DFT results

crystal	space group	case	theory	result	lab value
Sr4SbTe2Cl	#139	-	r2SCAN meta-GGA	wavenumber of the lowest-lying optical phonon at the Brillouin zone centre (negative if imaginary) 40.05 cm⁻¹; mean electronic dielectric constant ε∞ 5.518; n∞ (orientational average) 2.349	-
zircon-type lutetium orthophosphate	-	-	GGA-PBEsol	wavenumber of the lowest-lying optical phonon at the Brillouin zone centre (negative if imaginary) 114.4 cm⁻¹; average lattice thermal conductivity at 300 K 14.40 W/(m K); κL perpendicular to c at 300 K 13.14 W/(m K); κL,c(300 K) 16.92 W/(m K); Tr(κL)/3 at 300 K with zero isotopic mass variance 14.42 W/(m K)	thermal conductivity 11.97 W/(m K) (polycrystal, 98% dense, 293 K, from thermal diffusivity and specific heat)
TiCoSi	#129	-	SevenNet-l3i5 (machine-learned potential)	wavenumber of the lowest-lying optical phonon at the Brillouin zone centre (negative if imaginary) 139.4 cm⁻¹	-
D019 Mn3Ge	-	under uniaxial strain of -2.25% in the [0001] direction	MACE-MPA-0 (machine-learned potential)	wavenumber of the lowest-lying optical phonon at the Brillouin zone centre (negative if imaginary) 84.65 cm⁻¹	-
ordered ZnS0.5Te0.5	#156	under uniaxial strain of +3% in the [11-20] direction	Stillinger-Weber (force field)	wavenumber of the lowest-lying optical phonon at the Brillouin zone centre (negative if imaginary) 49.41 cm⁻¹	-
BaAu3	#166	-	PET-OMat-S (machine-learned potential)	wavenumber of the lowest-lying optical phonon at the Brillouin zone centre (negative if imaginary) 31.28 cm⁻¹	-
MgScZn	#189	-	PET-OMat-S (machine-learned potential)	wavenumber of the lowest-lying optical phonon at the Brillouin zone centre (negative if imaginary) 108.2 cm⁻¹	-
AlB4N4P	#160	applied [11-20]–[1-100] shear of +2.4%	GGA-PBEsol	wavenumber of the lowest-lying optical phonon at the Brillouin zone centre (negative if imaginary) 155.8 cm⁻¹	-
1T-tantalum diselenide	#164	+1.6% uniaxial deformation along [11-20], cell otherwise fixed	r²SCAN+D3(BJ)	wavenumber of the lowest-lying optical phonon at the Brillouin zone centre (negative if imaginary) 150.7 cm⁻¹	-
BaPd2P4	#139	-	r2SCAN meta-GGA	wavenumber of the lowest-lying optical phonon at the Brillouin zone centre (negative if imaginary) 75.52 cm⁻¹	-
W3Rh	#223	-	SevenNet-0 (machine-learned potential)	wavenumber of the lowest-lying optical phonon at the Brillouin zone centre (negative if imaginary) 76.27 cm⁻¹	-
TlZnRhI6	#149	same cell size and shape as TlCdRhI6	HSE06 hybrid DFT	wavenumber of the lowest-lying optical phonon at the Brillouin zone centre (negative if imaginary) 16.07 cm⁻¹	-